DFT results

1. InBiS, tellurium substitutional on sulfur in a sheet, site fraction 1/12: PBEsol+D3(BJ) EA 3.46 eV
2. LaTiNi2Ge2 (P-3m1): SevenNet-l3i5 (machine-learned potential) atomic volume 17.4 Å³ per atom
3. AuAgIn (I4mm), (110) surface, 15.2 Å film: PBEsol average DOS within approximately ±0.2 eV of the Fermi level 0.276 states/eV per atom
4. Mg3RhAl3Si2 (P31m), neutral silicon antisite on the magnesium site, 54-atom cell, μi = μi(pure element): r2SCAN E_form 1.21 eV
5. LaRhPdSi2 (I-4m2), neutral silicon self-interstitial, calculated in a cell of 25 atoms: r2SCAN+SOC average DOS within approximately ±0.4 eV of the Fermi level 0.506 states/eV per atom
6. HfNbCN (P3m1), neutral vacancy on the hafnium sublattice (next to 6 N), calculated in a cell of 32 atoms: rev-vdW-DF2 average DOS within approximately ±0.4 eV of the Fermi level 0.323 states/eV per atom
7. Zr6AuBi2 (P31m), neutral H interstitial, 27-atom cell, from the pure elements: PET-OMAD-S (machine-learned potential) E_form -0.79 eV
8. TiCr (P63/mmc): SCAN+rVV10 average DOS within approximately ±0.4 eV of the Fermi level 1.270 states/eV per atom
9. Fr2ZnSe2 (Ibam), gallium substitutional on zinc, site fraction 1/6: B1WC calculated largest Eg near the Fermi energy 1.747 eV, calculated E_gap (HOMO-LUMO) 0.000 eV
10. Cr2PdTe6 (P-31m), ultrathin sheet, 2 monolayers: rVV10 work function 5.13 eV
11. MoRuGe4 (100) (P2_1/m), thickness t = 6.3 Å: r2SCAN γ_surf 1.38 J m-2
12. LaPtAlSi2 (I4mm): rev-vdW-DF2 average DOS within approximately ±0.2 eV of the Fermi level 0.358 states/eV per atom
13. Nb3Au2 (110) (I4/mmm), thickness t = 4.8 Å: r2SCAN γ_surf 1.70 J m-2
14. TiCu3Al2 (P63/mmc): LDA calculated band gap Eg 0.00 eV
15. Nb6Mo (100) (C2/m), thickness t = 15.3 Å: r2SCAN+SOC γ_surf 2.44 J m-2
16. Ta5Ru6Pt (Immm), (001) surface, 12.7 Å film: r2SCAN work function 4.74 eV
17. M'-GdTaO4 (010), thickness t = 10.9 Å: PBEsol+SOC net spin moment 1.16 Bohr magnetons per atom
18. Mn2IrCo2NiGa2 (P-4m2): PBEsol average DOS within approximately ±0.4 eV of the Fermi level 0.545 states/eV per atom, spin polarisation in the vicinity of the Fermi level 29.97 %, maximum spin magnetic moment on a single atom 3.008 Bohr magnetons
19. CdSiPAs (010) (Cc), thickness t = 8.1 Å: HISS calculated band gap Eg 1.68 eV
20. CaMg4Au2 (P4_2/mnm), sodium substitutional on calcium, site fraction 1/4: r2SCAN average DOS within approximately ±0.4 eV of the Fermi level 0.359 states/eV per atom
21. BaCd (Pmma): HSE06 atomic volume 39.3 Å³ per atom
22. hexagonal perovskite CsVCl3: HISS (remark: not the ground state) maximum spin magnetic moment on a single atom 2.665 Bohr magnetons; vs experimental value: ordered moment 1.97 μB (CsNiCl3 type, for V)
23. Ag2ClBr (Fmm2): MACE-MPA-0 (machine-learned potential) enthalpy of formation -0.51 eV/atom
24. Pd5Au2Cu (Pbam), nickel substitutional on palladium (site 3 of 3), site fraction 1/20: HSE06 average DOS within approximately ±0.4 eV of the Fermi level 0.476 states/eV per atom, maximum spin magnetic moment on a single atom 1.039 Bohr magnetons
25. La2CoMnO6 (R-3): PBEsol+DMFT calculated band gap Eg 2.29 eV
26. SiSbTe3 (R-3), ultrathin sheet, 4 monolayers: rVV10 EA 4.41 eV
27. ScV2 (I4/mmm): PBEsol+DMFT largest long-lived d-shell local moment in the paramagnetic state 0.243 Bohr magnetons, maximum instantaneous local moment of a d shell 1.952 Bohr magnetons, quasiparticle mass enhancement factor m*/mb 1.264
28. ζ′-Au5Sn: PBEsol unit cell dimension a 5.061 Å, lattice constant c 14.49 Å; vs experimental value: a = 5.092, c = 14.333 Å (diffraction)
29. Ti2Te (101) (I4/mmm), thickness t = 13.0 Å: LDA+SOC average DOS within approximately ±0.2 eV of the Fermi level 1.392 states/eV per atom
30. ordered In2S0.5Se0.5Te2 (Cm): r2SCAN+D3(BJ) average DOS within approximately ±0.4 eV of the Fermi level 0.197 states/eV per atom
31. NbTi5C6 (P2/m): r2SCAN average DOS within approximately ±0.4 eV of the Fermi level 0.206 states/eV per atom
32. ordered K1.5Na0.5PO3F (P-3m1), neutral fluorine self-interstitial, calculated in a cell of 42 atoms: r2SCAN (remark: doubtful) net spin magnetisation per cell 1 Bohr magnetons